First-principles data

| Compound | Symmetry | System | expt. | Method | Result |
|---|---|---|---|---|---|
| Ga$_2$La (11$\bar{2}$2) | P6/mmm | - | - | r2SCAN | vacuum work function 3.58 eV |
| K3W2Cl9 | P63/m | - | - | r2SCAN+U+rVV10 | max. atomic moment 1.75 μB; magnetisation μ$_{0M}$ 0.00 T; energy change from FM to the most stable non-FM ordering -136 meV per magnetic atom |
| Sr3HfV2O9 | P-3m1 | (01-12) surface | - | r2SCAN | surface energy σ 1.15 J/m2 |
| Sc3ZnAl7Ge | Cmcm | - | - | r2SCAN | bulk modulus K 93 GPa |
| CdCa$_3$ | P4$_2$/n | - | - | PBEsol | density 2.83 g/cm3; energy above the lowest-energy combination of other phases 3 meV per atom; density of states at the Fermi level 1.08 per eV per atom |
| NbNdO$_4$ | I4$_1$/amd | - | NbNdO4 (C2/c): volume 13.14 Å³/atom (diffraction) | r2SCANh | volume 15.8 Å³/atom |
| SnHfS$_3$ | Pnma | - | - | TASK | calculated bandgap energy 1.79 eV |
| Ti$_4$B$_2$C$_2$O | P6$_3$/mmc | - | - | r2SCAN | r2SCAN electron-phonon resistivity at 300 K in the lowest-resistivity direction 27.89 μΩ-cm |